DFT results

compound; space group; functional; cell volume per atom [Å³/atom]; measured
BaNCOI; Pnma; DFT (PBEsol); 23; volume 23.53 Å³/atom (298 K, diffraction)
TiHfMoNbO₈; P2, monoclinic; PET-OMat-S (machine-learned potential); 13; -
SrSn2Te3; C2/m; r2SCAN meta-GGA; 34; -
HgZn2SSe2; Cm; WC; 24; -
Ta₄PtSnS₁₂; P1̄, triclinic; r2SCAN+D3(BJ); 20; -
chalcopyrite ZnSiAs2; I-42d; DFT (PBEsol); 21; -
InTl₃Sc₄Se₈; R3̄m, rhombohedral; HSE06 hybrid DFT; 26; -
scandium vanadate; Cmcm, orthorhombic; GAM; 14; ScVO4 (I41/amd): volume 11.72 Å³/atom (diffraction)
MoVSi₂Ge₂; Aem2, orthorhombic; DFT-LDA; 13; -
PtNbSi; Pnma, orthorhombic; PET-OMat-S (machine-learned potential); 15; volume 15.00 Å³/atom (diffraction)
V₂TaN; C2/m, monoclinic; r2SCAN meta-GGA; 12; -
RuSeTe; P21/c; HSE06 hybrid DFT; 20; -
Ag₂Te₃; Immm, orthorhombic; r2SCAN meta-GGA; 29; -
Mo₄V₆TiHf₃; Cm, monoclinic; r2SCAN meta-GGA; 16; -
lanthanum aluminate; Imma, orthorhombic; HISS; 11; LaAlO3 (Pm-3m): volume 11.08 Å³/atom (diffraction)
MgAlSbTe; Cm; r2SCAN meta-GGA; 31; -